Simulation summary

Ni3Pd [R-3m] by r2SCAN → net magnetic moment μ 0.68 μ_B/atom [experiment: Ni0.75Pd0.25 (alloy, Fm-3m): saturation moment per atom 0.59 μB]
hexagonal Cl1 S1 Sc1 [P6_3mc] by PBE → ρ_calc 2.29 g/cm^3, E_compound − E_competing phases 51 meV/atom, cohesive energy (E_coh) 4.86 eV/atom
K3As7 [R3], start: r²SCAN by GW (G0W0 from r²SCAN) → theoretical energy gap 2.69 eV
Na2HgSnTe4 [I-42m] by HSE06 → net magnetic moment μ 0.00 μ_B/atom
triclinic Co1 Cu1 F6 Mn1 [P1] by r²SCAN+U → highest magnetic moment on any atom 4.20 μ_B, spontaneous magnetization 0.43 T, energy gain of the FM state over the most stable alternative spin configuration -44 meV per magnetic atom
monoclinic La2 Ni1 Zn3 [Cm] by PBE → net magnetic moment μ 0.00 μ_B/atom
tetragonal Ba1 K1 O6 Os1 Ti1 [P4/nmm] by r²SCAN+U → ρ_calc 6.79 g/cm^3, E_compound − E_competing phases 6 meV/atom
monoclinic F1 Li4 N1 [C2/c] by r2SCAN → E_f -1.33 eV/atom
trigonal Cs2 O3 Te1 [P321] by r²SCAN+rVV10 → ρ_calc 4.76 g/cm^3, E_compound − E_competing phases -113 meV/atom, cohesive energy (E_coh) 3.77 eV/atom
cubic Ca3 F3 N1 [Pm-3m] by r2SCAN → bulk modulus K 82 GPa
tetragonal Ag1 Au4 I5 [P-42_1m] by HSE06 → theoretical smallest valence-to-conduction band separation at the same k-point 2.19 eV
Gd3ScS6 [P21/m] by PBE → E_f -2.04 eV/atom